First-principles data

| formula | symmetry | experiment | functional | volume [Å³/atom] |
|---|---|---|---|---|
| As2S3 | #12 | As2S3 (P21/c): volume 23.38 Å³/atom (diffraction) | PBE+D4 | 20.3 |
| Fe2ZrSi2 | #139 | - | rev-vdW-DF2 | 13.7 |